Calculated properties

## Ca₃W₂O₉ [#167]
HSE06 results
atomic volume: 12.0 A^3/atom

## Sb₂SeS₂ [#11], NSP calculation
HSE06+D3 results
atomic volume: 24.1 A^3/atom

## SmRu₂Si₂ [#139]
r²SCAN results
atomic volume: 16.9 A^3/atom

## Ba₃Al₂P₄ [#62]
HSEsol results
atomic volume: 26.5 A^3/atom

## Ni₃(AsO₄)₂ [#64]
r2SCAN+U+rVV10 results
atomic volume: 10.4 A^3/atom
expt.: volume 10.51 Å³/atom (diffraction)

## NiAs-type MgTe
r2SCAN+rVV10 results
atomic volume: 26.0 A^3/atom
expt.: MgTe (P63mc): volume 32.42 Å³/atom (diffraction)

## Sr₂CaCu₆(BO₃)₆ [#5]
r2SCAN+U results
atomic volume: 12.0 A^3/atom

## Mg₂GeSiN₄ [#7]
r²SCAN results
atomic volume: 11.2 A^3/atom

## BiSc₃Te₂ [#166]
r2SCAN+rVV10 results
atomic volume: 25.9 A^3/atom

## YFe3 [R-3m]
r²SCAN results
atomic volume: 15.8 A^3/atom

## AgHgAsO₄ [#43]
r²SCAN results
atomic volume: 14.4 A^3/atom

## In₂GeTe [#122]
HSEsol results
atomic volume: 31.6 A^3/atom

## alpha-CuAlCl₄
r²SCAN results
atomic volume: 24.6 A^3/atom
expt.: CuAlCl4 (Pna21): volume 25.06 Å³/atom (293 K, diffraction)

## ScNb₄C₄ [#87]
r²SCAN results
atomic volume: 12.7 A^3/atom

## NiPdSn₄ [#123]
r²SCAN results
atomic volume: 21.4 A^3/atom

## AsPO₅ [#92]
r²SCAN results
atomic volume: 10.9 A^3/atom
expt.: AsPO5 (P212121): volume 11.14 Å³/atom (diffraction)

## AgMgVO₄ [#62]
r²SCAN results
atomic volume: 12.0 A^3/atom

## CdI2-type MgBr₂
HSE06+D3 results
atomic volume: 25.5 A^3/atom

## ZrSnO₄ [#13]
r2SCAN+rVV10 results
atomic volume: 12.1 A^3/atom

## Mg₃HgO₄ [#31]
HSE06 results
atomic volume: 13.1 A^3/atom

## sillenite Bi₁₂TiO₂₀
r²SCAN results
atomic volume: 16.2 A^3/atom
expt.: volume 16.09 Å³/atom (293 K, diffraction)

## ScRh₂Sn₂ [#129]
r²SCAN results
atomic volume: 20.0 A^3/atom

## In2AsSe [P4/mmm]
r²SCAN results
atomic volume: 23.7 A^3/atom

## ZrNi₄Zn [#216]
r²SCAN results
atomic volume: 12.6 A^3/atom

## SrMg5Bi4 [P-3m1]
r2SCAN+rVV10 results
atomic volume: 29.6 A^3/atom

## Ca2SiSe4 [Pnma]
r²SCAN results
atomic volume: 28.4 A^3/atom

## Hg₂Zn₂TeSe₃ [#5]
r2SCAN+rVV10 results
atomic volume: 26.8 A^3/atom

## Nd2O2Se [P-3m1]
HSE06+D3 results
atomic volume: 18.8 A^3/atom
expt.: volume 19.12 Å³/atom (diffraction)

## CaY2Ge4O12 [Cmme]
r²SCAN results
atomic volume: 13.4 A^3/atom

## In2O3 [Pbcn]
r²SCAN results
atomic volume: 12.3 A^3/atom
expt.: In2O3 (R-3c): volume 12.61 Å³/atom (diffraction)

## post-perovskite NaIrO₃
r²SCAN results
atomic volume: 11.2 A^3/atom

## GaGeO₃ [#162]
r²SCAN results
atomic volume: 12.6 A^3/atom